First-principles data

## ordered Ge$_{0.5}$Si$_{0.5}$O$_2$ [No. 20]
HSE06@PBE results
calculated band gap: 6.32 eV

## ordered Sc$_{0.5}$Al$_{0.5}$N [No. 166]
WC results
calculated band gap: 0.71 eV

## Cr$_2$SiO$_4$ (chromium(II) orthosilicate) [No. 70], +1.5% uniaxial strain along [001]
DFT (LDA) results
calculated band gap: 1.39 eV

## CdLa$_2$S$_4$ [No. 227], at 1.5 GPa
HSE06@PBE results
calculated band gap: 1.94 eV
measured: CdLa2S4 (Th3P4 type, I-43d) at ambient pressure: optical gap 2.6 eV (approximate, optical absorption)

## Ti$_2$ZrTaSi$_4$ [No. 47]
PBE+rVV10L results
calculated band gap: 0.00 eV

## Sn$_2$CuAu [No. 162], +1.2% uniaxial strain along [1-100]
DFT-PBEsol results
calculated band gap: 0.00 eV

## lanarkite-type dilead molybdate, +3% uniaxial strain along [100], other dimensions held
optB88-vdW results
calculated band gap: 2.83 eV
measured: unstrained Pb2MoO5 (C2/m): band gap 4.25 eV (single crystal, optical absorption edge)

## SrPbTi2O6 [Pmm2], at 12 GPa
PBE+U results
calculated band gap: 2.56 eV
measured: Pb0.5Sr0.5TiO3 (alloy): optical gap 3.55 eV (film)

## rutile hafnia
MS2 results
calculated band gap: 4.17 eV
measured: HfO2 (phase not stated): band gap 5.8 eV (approximate value)

## BaTiF$_6$ (barium hexafluorotitanate) [No. 10]
DFT-PBE results
calculated band gap: 1.43 eV

## rock-salt silver(I) fluoride [No. 225]
revPBE results
calculated band gap: 0.00 eV
measured: band gap 2.8 eV (4.8 K)

## CsCl-type AgLi [No. 221]
DFT-r2SCAN results
calculated band gap: 0.00 eV

## baddeleyite-type NbNO
DFT-PBE results
calculated band gap: 1.62 eV
measured: NbNO (P21/c): band gap 2.1 eV (film)

## zinc-blende ZnS, +1.5% uniaxial strain along [111], other dimensions held
DFT-PBEsol results
calculated band gap: 1.99 eV
measured: unstrained ZnS (zinc blende, F-43m): band gap 3.7 eV

## RhKRbF$_6$ [No. 216]
DFT-PBEsol results
calculated band gap: 0.00 eV

## TiTaNbC3 [P3m1]
optB86b-vdW results
calculated band gap: 0.00 eV

## AlGaBN$_3$ [No. 156]
HSE06@PBE results
calculated band gap: 1.63 eV

## ordered Mg$_{0.5}$Cd$_{0.5}$ [No. 227]
DFT-PBEsol results
calculated band gap: 0.00 eV

## W3MoO12 [P4], -1.5% biaxial strain in the (001) plane
DFT-PBE results
calculated band gap: 0.86 eV

## InAl3N4 [P3m1], at 2 GPa
DFT-HSE06 results
calculated band gap: 2.58 eV

## Al$_2$Sc$_2$C$_2$Ge [No. 160]
DFT-PBEsol results
calculated band gap: 0.00 eV

## zinc-blende indium(III) antimonide [No. 216], at 8 GPa
B3LYP results
calculated band gap: 1.29 eV
measured: InSb (zincblende, F-43m) at ambient pressure: band gap 0.17 eV (300 K)

## In$_3$AsSb$_2$ [No. 44], +1.5% uniaxial strain along [100]
DFT-HSE06 results
remark: doubtful: the gap is so narrow that the bands may be crossed or inverted
calculated band gap: 0.09 eV

## Li4YTaO6 [C2]
LAK results
calculated band gap: 4.77 eV

## SnHfSe$_4$ [No. 164], on the lattice of HfSnS4
PBE+D3(BJ) results
calculated band gap: 0.00 eV

## ordered Sn$_{0.25}$Si$_{0.75}$O$_2$ [No. 12], +1% biaxial strain in the (100) plane, other dimensions held
DFT-r2SCAN results
calculated band gap: 3.99 eV

## NdAu2Sn2 [I4/mmm]
DFT-PBEsol results
calculated band gap: 0.00 eV

## In$_2$O$_3$ (indium(III) oxide) [No. 164]
GW (G0W0@PBE) results
calculated band gap: 1.39 eV
measured: In2O3 (cubic bixbyite, Ia-3): band gap 2.9 eV (indirect)

## Li$_7$AgO$_4$ [No. 166]
PBE0@PBE results
calculated band gap: 4.15 eV

## Sr2MgWSe6 [I4/m]
DFT-PBEsol results
calculated band gap: 0.00 eV

## TiSnS3Se [P3m1], -1.5% biaxial strain in the (0001) plane
DFT-r2SCAN results
calculated band gap: 0.00 eV

## ordered In$_{0.25}$Ga$_{0.75}$Te$_{0.25}$Se$_{0.75}$ [No. 156], +2% biaxial strain in the (0001) plane
DFT (LDA) results
remark: doubtful: the gap is so narrow that the bands may be crossed or inverted
calculated band gap: 0.09 eV